Computed values

| formula | symmetry | system | method | remark | result | experiment |
|---|---|---|---|---|---|---|
| TaSi2 | P6222 | Ga on Si's site at the stacking fault on (0001), with a shift of 1/6[2-1-10] | PBEsol on r2SCAN geometries | not checked against measurements | segregation energy (on the site nearest the fault plane, negative if bound) 0.036 eV | - |
| gaseous Sn2F4 in the saturated vapor over solid Sn2F4 | - | molecules joined by long bonds, space group C2/c, 4 formula units per primitive cell | rev-vdW-DF2 | this method missed its lab check on differences between like compounds; melting and decomposition are ignored; this functional's sublimation energies depend on the pseudopotentials | mole fraction (at the temperature where the vapor pressure is 1 Torr) 0.53 | - |
| amorphous sp²-bonded BN | - | one Xe atom, at one cell's bottleneck, in a ring of 7 B and 7 N atoms, centred 0.94 Å from the nearest atom of the undisturbed glass, closest contact Xe to N 2.58 Å | r2SCAN+rVV10 | not checked against measurements; the glass is a bond-switching model; bonds of the glass change | barrier to permeation (highest point of the easiest path through the glass, relative to the free gas) 7.59 eV; barrier to diffusion (highest point of the easiest path through the glass, relative to the lowest site) 8.04 eV; zero-point correction to the barrier to permeation 0.02 eV | - |
| MoSi2 | I4/mmm | unsupported nanowire of diameter 1.02 nm with its axis along [001], made, longitudinal transport at 300 K, one 48-atom Mo16Si32 unit per period | RPBE on rescaled r2SCAN geometries | not checked against measurements; the k-mesh may miscount a channel | ballistic conductance 5.10 G₀; ballistic conductance per cross-sectional area 0.473 ×10¹⁵ S/m²; ratio to the bulk's ballistic conductance per area 3.63; ratio to the bulk's conductivity (at the same constant relaxation time) 2.42 | - |
| the gas-phase reaction PPh3 → PPh2 + Ph | - | - | r2SCAN-D4//PBE0-D3(BJ) | not checked against measurements | bond dissociation enthalpy at 298 K 305.0 kJ/mol | - |
| rock-salt NbC | Fm-3m | - | DFT (r2SCAN) | not checked against measurements | electron-phonon coupling constant λ 1.05; transport electron-phonon coupling constant λ_tr 1.44; logarithmic average phonon energy ω_log 23.8 meV | electron–phonon coupling constant 0.6 (rock salt, powder, by McMillan's formula, specific heat and Tc with McMillan formula) |
| c-BP | - | Ni interstitial, uncharged | PBEsol (partly with r2SCAN force constants) + T-matrix and Boltzmann transport | the same calculation in r2SCAN missed its lab check | threshold defect concentration (lowering the lattice thermal conductivity at 300 K by 10%) 3e+18 cm⁻³; threshold defect concentration (lowering the lattice thermal conductivity at 300 K by 50%) 6.4e+19 cm⁻³ | - |
| electron-impact ion-pair formation from gas-phase ZrCl3I giving ZrCl2I⁺ and Cl⁻ | - | - | CCSD(T)//ωB97X-D3(BJ) | not checked against measurements | thermochemical threshold energy at 0 K 9.05 eV | - |